Computed values

Calculations on MnAlO3 [P-1, triclinic] (double counting: following, bands: pbesol, kelvin: 600) with PBEsol+DMFT at 600 K, paramagnetic yield a gap of the paramagnet by DMFT of 2.2 eV, a paramagnet's largest lasting local moment along one axis by DMFT of 3.91 μB and a largest instantaneous local moment along one axis by DMFT of 3.98 μB.
Calculations on MgCoO3 [P-1, triclinic] (double counting: following, bands: pbesol, kelvin: 600) with PBEsol+DMFT at 600 K, paramagnetic yield a gap of the paramagnet by DMFT of 0.0 eV, a paramagnet's largest lasting local moment along one axis by DMFT of 0.98 μB and a largest instantaneous local moment along one axis by DMFT of 1.55 μB.
Calculations on ThVO3 [Pnma, orthorhombic] (double counting: following, bands: r2scan, kelvin: 600) with r²SCAN+DMFT at 600 K, paramagnetic yield a gap of the paramagnet by DMFT of 2.9 eV, a paramagnet's largest lasting local moment along one axis by DMFT of 2.85 μB and a largest instantaneous local moment along one axis by DMFT of 2.94 μB.
With PBEsol+DMFT at 600 K, paramagnetic, we obtain for Ruddlesden-Popper Sr2MnO4 (double counting: following, bands: pbesol, kelvin: 600) a gap of the paramagnet by DMFT of 1.3 eV, a paramagnet's largest lasting local moment along one axis by DMFT of 2.95 μB and a largest instantaneous local moment along one axis by DMFT of 3.15 μB.
Calculations on NiMoCl6 [R-3, rhombohedral] (double counting: following, kelvin: 600) with PBEsol+DMFT at 600 K, paramagnetic yield a gap of the paramagnet by DMFT of 0.0 eV, a paramagnet's largest lasting local moment along one axis by DMFT of 1.90 μB and a largest instantaneous local moment along one axis by DMFT of 2.34 μB.
Calculations on CaMn2F6 [Ccce, orthorhombic] (double counting: following, bands: r2scan, kelvin: 600) with r²SCAN+DMFT at 600 K, paramagnetic yield a gap of the paramagnet by DMFT of 6.7 eV, a paramagnet's largest lasting local moment along one axis by DMFT of 4.93 μB and a largest instantaneous local moment along one axis by DMFT of 4.94 μB.
With PBEsol+DMFT at 600 K, paramagnetic, we obtain for YTi3O6 [Ia-3, cubic] (double counting: following, bands: pbesol, kelvin: 600) a gap of the paramagnet by DMFT of 0.3 eV, a paramagnet's largest lasting local moment along one axis by DMFT of 0.93 μB and a largest instantaneous local moment along one axis by DMFT of 1.32 μB.
Calculations on Al2VO4 [Imma, orthorhombic] (double counting: following, bands: pbesol, kelvin: 600) with PBEsol+DMFT at 600 K, paramagnetic yield a gap of the paramagnet by DMFT of 1.6 eV, a paramagnet's largest lasting local moment along one axis by DMFT of 2.89 μB and a largest instantaneous local moment along one axis by DMFT of 2.98 μB.
Calculations on V10Si3O16 [R-3m, rhombohedral] (double counting: following, bands: r2scan, kelvin: 600) with r²SCAN+DMFT at 600 K, paramagnetic yield a gap of the paramagnet by DMFT of 2.8 eV, a paramagnet's largest lasting local moment along one axis by DMFT of 2.89 μB and a largest instantaneous local moment along one axis by DMFT of 2.97 μB.
With PBEsol+DMFT at 600 K, paramagnetic, we obtain for HfV4O6 [Pnma, orthorhombic] (double counting: following, bands: pbesol, kelvin: 600) a gap of the paramagnet by DMFT of 2.0 eV, a paramagnet's largest lasting local moment along one axis by DMFT of 2.84 μB and a largest instantaneous local moment along one axis by DMFT of 2.94 μB.
With r²SCAN+DMFT at 600 K, paramagnetic, we obtain for Sc3MoO6 [Ia-3, cubic] (double counting: following, bands: r2scan, kelvin: 600) a gap of the paramagnet by DMFT of 2.3 eV, a paramagnet's largest lasting local moment along one axis by DMFT of 2.76 μB and a largest instantaneous local moment along one axis by DMFT of 2.93 μB.
Experimentally, YTiO3 (Pnma) has a band gap of 1.0 eV (Mott gap, approximate). Calculations on YTiO3 [R-3, rhombohedral] (double counting: following, bands: pbesol, kelvin: 600) with PBEsol+DMFT at 600 K, paramagnetic yield a gap of the paramagnet by DMFT of 0.8 eV, a paramagnet's largest lasting local moment along one axis by DMFT of 0.95 μB and a largest instantaneous local moment along one axis by DMFT of 1.31 μB.
Calculations on Co2GeS4 [Pmn21] (double counting: following, bands: pbesol, kelvin: 600) with PBEsol+DMFT at 600 K, paramagnetic yield a gap of the paramagnet by DMFT of 1.9 eV, a paramagnet's largest lasting local moment along one axis by DMFT of 2.74 μB and a largest instantaneous local moment along one axis by DMFT of 2.79 μB.
Calculations on HfVO3 [Pnma, orthorhombic] (double counting: following, bands: r2scan, kelvin: 600) with r²SCAN+DMFT at 600 K, paramagnetic yield a gap of the paramagnet by DMFT of 2.8 eV, a paramagnet's largest lasting local moment along one axis by DMFT of 2.87 μB and a largest instantaneous local moment along one axis by DMFT of 2.96 μB.
Experiment gives MnO2 (P42/mnm) a band gap of 0.26 eV (powder). Calculations on rutile manganese dioxide (double counting: following, bands: pbesol, kelvin: 600) with PBEsol+DMFT at 600 K, paramagnetic yield a gap of the paramagnet by DMFT of 1.5 eV, a paramagnet's largest lasting local moment along one axis by DMFT of 2.92 μB and a largest instantaneous local moment along one axis by DMFT of 3.12 μB.
With PBEsol+DMFT at 600 K, paramagnetic, we obtain for V3(BO3)2 [Pnnm, orthorhombic] (double counting: following, bands: pbesol, kelvin: 600) a gap of the paramagnet by DMFT of 3.2 eV, a paramagnet's largest lasting local moment along one axis by DMFT of 2.95 μB and a largest instantaneous local moment along one axis by DMFT of 3.02 μB.
Calculations on NiAlO2 [P21/m, monoclinic] (double counting: following, bands: r2scan, kelvin: 600) with r²SCAN+DMFT at 600 K, paramagnetic yield a gap of the paramagnet by DMFT of 0.0 eV, a paramagnet's largest lasting local moment along one axis by DMFT of 0.48 μB and a largest instantaneous local moment along one axis by DMFT of 1.06 μB.
Calculations on YRuSiO6 [P-31c, trigonal] (double counting: following, bands: pbesol, kelvin: 600) with PBEsol+DMFT at 600 K, paramagnetic yield a gap of the paramagnet by DMFT of 1.3 eV, a paramagnet's largest lasting local moment along one axis by DMFT of 2.47 μB and a largest instantaneous local moment along one axis by DMFT of 2.76 μB.
Calculations on LiMoSiO4 [Pnma, orthorhombic] (double counting: following, bands: r2scan, kelvin: 600) with r²SCAN+DMFT at 600 K, paramagnetic yield a gap of the paramagnet by DMFT of 2.5 eV, a paramagnet's largest lasting local moment along one axis by DMFT of 2.80 μB and a largest instantaneous local moment along one axis by DMFT of 2.98 μB.
Experimentally, YMnO3 (P63cm) has an optical gap of 1.35 eV (powder, absorption edge). With PBEsol+DMFT at 600 K, paramagnetic, we obtain for h-yttrium manganite [P63cm, hexagonal] (double counting: following, bands: pbesol, kelvin: 600) a gap of the paramagnet by DMFT of 1.4 eV, a paramagnet's largest lasting local moment along one axis by DMFT of 3.91 μB and a largest instantaneous local moment along one axis by DMFT of 3.99 μB.
With PBEsol+DMFT at 600 K, paramagnetic, we obtain for MgCd2FeSn2O8 [P2221, orthorhombic] (double counting: following, bands: pbesol, kelvin: 600) a gap of the paramagnet by DMFT of 0.5 eV and a paramagnet's largest lasting local moment along one axis by DMFT of 3.87 μB.
With r²SCAN+DMFT at 600 K, paramagnetic, we obtain for MgVO2 [P4/mmm, tetragonal] (double counting: following, bands: r2scan, kelvin: 600) a gap of the paramagnet by DMFT of 3.0 eV, a paramagnet's largest lasting local moment along one axis by DMFT of 2.89 μB and a largest instantaneous local moment along one axis by DMFT of 2.97 μB.
Calculations on Cr12O17 [C2, monoclinic] (double counting: following, bands: r2scan, kelvin: 600) with r²SCAN+DMFT at 600 K, paramagnetic yield a gap of the paramagnet by DMFT of 1.3 eV, a paramagnet's largest lasting local moment along one axis by DMFT of 3.07 μB and a largest instantaneous local moment along one axis by DMFT of 3.25 μB.
Calculations on CrVO4-type vanadium(III) phosphate [Cmcm, orthorhombic] (double counting: following, bands: pbesol, kelvin: 600) with PBEsol+DMFT at 600 K, paramagnetic yield a gap of the paramagnet by DMFT of 1.8 eV, a paramagnet's largest lasting local moment along one axis by DMFT of 1.98 μB and a largest instantaneous local moment along one axis by DMFT of 2.16 μB.
With PBEsol+DMFT at 600 K, paramagnetic, we obtain for V2SiO4 [Pnma, orthorhombic] (double counting: following, bands: pbesol, kelvin: 600) a gap of the paramagnet by DMFT of 2.9 eV, a paramagnet's largest lasting local moment along one axis by DMFT of 2.95 μB and a largest instantaneous local moment along one axis by DMFT of 3.02 μB.
With PBEsol+DMFT at 600 K, paramagnetic, we obtain for Ni2BO4 [Pnma, orthorhombic] (double counting: following, bands: pbesol, kelvin: 600) a gap of the paramagnet by DMFT of 0.7 eV, a paramagnet's largest lasting local moment along one axis by DMFT of 1.85 μB and a largest instantaneous local moment along one axis by DMFT of 1.90 μB.
With PBEsol+DMFT at 600 K, paramagnetic, we obtain for Mg5Mn3O8 [R-3m, rhombohedral] (double counting: following, bands: pbesol, kelvin: 600) a gap of the paramagnet by DMFT of 4.5 eV, a paramagnet's largest lasting local moment along one axis by DMFT of 4.85 μB and a largest instantaneous local moment along one axis by DMFT of 4.86 μB.
With PBEsol+DMFT at 600 K, paramagnetic, we obtain for calcium ferrite-type NaMn2O4 (double counting: following, bands: pbesol, kelvin: 600) a gap of the paramagnet by DMFT of 1.5 eV, a paramagnet's largest lasting local moment along one axis by DMFT of 3.88 μB and a largest instantaneous local moment along one axis by DMFT of 3.97 μB.
Calculations on MnAlB3O7 [Cmme, orthorhombic] (double counting: following, bands: pbesol, kelvin: 600) with PBEsol+DMFT at 600 K, paramagnetic yield a gap of the paramagnet by DMFT of 6.4 eV, a paramagnet's largest lasting local moment along one axis by DMFT of 4.92 μB and a largest instantaneous local moment along one axis by DMFT of 4.93 μB.
With PBEsol+DMFT at 600 K, paramagnetic, we obtain for MgFeV4O12 [P2/m, monoclinic] (double counting: following, bands: pbesol, kelvin: 600) a gap of the paramagnet by DMFT of 0.8 eV, a paramagnet's largest lasting local moment along one axis by DMFT of 3.82 μB and a largest instantaneous local moment along one axis by DMFT of 3.86 μB.
With r²SCAN+DMFT at 600 K, paramagnetic, we obtain for Mn3F8 [P21/c] (double counting: following, bands: r2scan, kelvin: 600) a gap of the paramagnet by DMFT of 3.6 eV, a paramagnet's largest lasting local moment along one axis by DMFT of 4.90 μB and a largest instantaneous local moment along one axis by DMFT of 4.91 μB.
With PBEsol+DMFT at 600 K, paramagnetic, we obtain for MnMo2O4 [Fd-3m] (double counting: following, bands: pbesol, kelvin: 600) a gap of the paramagnet by DMFT of 0.8 eV, a paramagnet's largest lasting local moment along one axis by DMFT of 4.82 μB and a largest instantaneous local moment along one axis by DMFT of 4.84 μB.